Simulation summary

[MACE-MPA-0 (machine-learned potential)] orthorhombic RuB2: isotropic shear modulus μ (Hill approximation) = 172.3 GPa, Young's modulus (Voigt–Reuss–Hill average) = 434.4 GPa, polycrystalline Poisson's ratio ν (Hill average) = 0.261, longitudinal sound velocity vl (polycrystalline) = 8.346 km s⁻¹, transverse elastic wave velocity in the polycrystal = 4.749 km s⁻¹, elastic-constant Debye temperature TD = 758.7 K [experimental value: Young's modulus = 366 GPa (polycrystal, nanoindentation), Debye temperature = 701 K (orthorhombic, ceramic, calorimetric, heat capacity)]
[rVV10] CrTi3Te8 (R-3m, No. 166), neutral Cr_Ti center, 24 atoms per supercell: average outward breathing displacement of the defect's nearest neighbours = -0.046 Å, displacement d_max of the most displaced host atom = 0.051 Å
[BEEF-vdW] ZnRh6Ir (P4/mmm, No. 123), Ag_Rh center (next to 4 Ir and 8 Rh), 1 in every 24 substituted: density of states N(E) averaged over approximately EF ± 0.4 eV = 1.077 states/eV per atom
[PBEsol] Au2Pd2Ca7 (Imm2, No. 44): density of states N(E) averaged over approximately EF ± 0.4 eV = 0.526 states/eV per atom
[SOGGA] Zn3Ni2PtZr3 (P31m, No. 157), neutral Ni_Zr center, relative to the pure elements, supercell of 27 atoms (remark: doubtful: it includes the strain energy of another functional's geometry): formation energy E_f = 2.4 eV
[MACE-MPA-0 (machine-learned potential)] TiHf3Ba4O12 (Amm2, No. 38), neutral Hf_Ba center (site 1 of 2), relative to the pure elements, supercell of 40 atoms: formation energy E_f = 1.9 eV
[r2SCAN] YAgCu (I4mm), (110) surface, 12.5 Å film: vacuum work function = 3.5 eV
[MACE-MPA-0+D3(BJ) (machine-learned potential)] InCd2Sc3O8 (Cm, No. 8): K0 = 137 GPa